First-principles data

r2SCAN+rVV10 run on PbLa2Te (P4/mmm) finished: net magnetization = 0.00 μB per atom
r²SCAN run on AlAs finished: energy of the rocksalt phase relative to this phase = 367 meV/atom
PBEsol+DMFT at 600 K with a fixed double counting, paramagnetic run on Ni2FeB (Pnma) finished: band gap of the paramagnetic state from DMFT = 0.0 eV, maximum instantaneous local moment along a single axis (DMFT) = 2.41 μ_B, largest dynamically screened local magnetic moment along a single axis in the paramagnetic phase (DMFT) = 1.95 μ_B
r²SCAN run on elpasolite GaNaRb2F6 finished: proportion of the positive part of the thermal expansion coefficient α at 300 K cancelled by phonons with Grüneisen parameter γ < 0, from the r2SCAN functional = 0.00 %
HISS run on stannite SnBeCu2Se4 finished: calculated electronic band gap at the HISS level = 0.98 eV, calculated HISS minimum direct gap minus fundamental gap = 0.00 eV
r²SCAN run on OsMo2Ta3 (Cmmm) finished: net magnetization = 0.00 μB per atom
GGA-PBEsol run on ZrB (R-3m) finished: modulus of elasticity in shear = 92 GPa, Young's modulus of elasticity = 231 GPa
r²SCAN run on FeMnLa3S7 (P63) finished: heat of formation = -1.89 eV per atom
r2SCAN+rVV10 run on Rb2SnAs2Se6 (P-3) finished: ρ_calc = 4.56 g/cm^3, formation energy with respect to competing phases = -15 meV/atom, cohesive energy = 3.15 eV per atom
derived from DFT (r2SCAN) run on Hf3O3N2 (Cmcm) finished: E_g (r2SCAN starting point of G0W0) = 3.74 eV
HSE run on Sr2La2O5 (Cmcm) finished: calculated bandgap energy = 4.48 eV
diffusion Monte Carlo on cohesion (with LDA's fixed nodes) run on Al3NaCs2F12 (R-3m) finished: E_coh (DMC) = 5.04 eV per atom
r²SCAN run on Cu2Ti3O (P4132) (remark: the magnetic order is undecided) finished: maximum local magnetic moment = 0.43 μ_B, saturation magnetisation μ_0M_s = 0.00 T, absolute value of the spin polarization at E_F = 0.00 %, min(E_non-FM) − E_FM = -4 meV per magnetic atom
r²SCAN run on Pd2PrSi (Pnma) (remark: 4f moments left out) finished: net magnetization = 0.00 μB per atom
r2SCAN+rVV10 run on Ca3Cs2Br8 (C2/m) finished: heat of formation = -2.23 eV per atom
G₀W₀@r2SCAN, before the exciton run on defect chalcopyrite In2ZnSe4 finished: calculated G0W0 band gap without excitonic effects = 2.21 eV
r²SCAN run on ordered TiIn0.8Ga0.2 (P4/mmm), (105) face finished: electron work function = 4.21 eV
HSEsol run on AlAcO3 (Pm-3m) finished: average volume per atom = 11.2 Å3/atom
derived from diffusion Monte Carlo on cohesion (with LDA's fixed nodes) and from the RPA on formation and cohesion (on r2SCAN's orbitals) run on Na6TeO6 (P21/c) finished: amount by which the random phase approximation underestimates the cohesive energy = 0.06 eV per atom
r2SCAN+rVV10 run on Si2Se (Imma) finished: average volume per atom = 22.9 Å3/atom
the RPA on formation and cohesion (on r2SCAN's orbitals) run on C15 Pt2Sr finished: cohesive energy in the random-phase approximation = 5.12 eV per atom, random-phase-approximation (RPA) formation energy = -0.894 eV per atom
r²SCAN run on TaHf4ScGe4 (P4/m) finished: average volume per atom = 18.4 Å3/atom
G0W0 with the Bethe-Salpeter equation (from r2SCAN) run on SnHf3O8 (P2) (remark: estimated for the indirect exciton, with the direct one at 5.58 eV) finished: calculated E_g^opt (G0W0+BSE) = 5.44 eV
AFQMC on cohesion (with the RPA's size correction) run on Be3ZnSe4 (I-42m) finished: AFQMC atomization energy per atom = 3.761 eV per atom, fraction of the cohesive energy due to electron correlation = 31 %
r2SCAN+rVV10 run on CsCl-type ThTe finished: bulk modulus B = 91 GPa [experimental value: bulk modulus = 102 GPa (high-pressure X-ray diffraction)]
PBEsol+DMFT at 600 K run on B1 MnO finished: relative spectral weight of the magnetic ions at the poorer edge of that gap = 0.00 %
G₀W₀@r2SCAN run on Ga2Si2O7 (C2/c) finished: calculated E_g,dir − E_g (G0W0, no excitonic effects) = 0.00 eV
r²SCAN run on Al3Fe4Si (I4/mmm) finished: ρ_calc = 5.88 g/cm^3, formation energy with respect to competing phases = 73 meV/atom, cohesive energy = 4.45 eV per atom, Fermi-level density of states = 0.67 per eV per atom
r²SCAN run on RuLa2C4 (Ibam) finished: average volume per atom = 15.8 Å3/atom
PBEsol+DMFT at 600 K with a fixed double counting, paramagnetic run on VNb7 (I4/mmm) finished: band gap of the paramagnetic state from DMFT = 0.0 eV, DMFT quasiparticle mass enhancement m*/m_b = 1.20, Sommerfeld coefficient γ per formula unit from DMFT = 34.9 mJ/(mol K²), maximum instantaneous local moment along a single axis (DMFT) = 1.99 μ_B, largest dynamically screened local magnetic moment along a single axis in the paramagnetic phase (DMFT) = 0.65 μ_B
r²SCAN run on GaTa3Si (Pmc21) finished: modulus of elasticity in shear = 130 GPa, Young's modulus of elasticity = 324 GPa
r²SCAN run on Pd5BaSi2 (Immm) finished: average volume per atom = 18.1 Å3/atom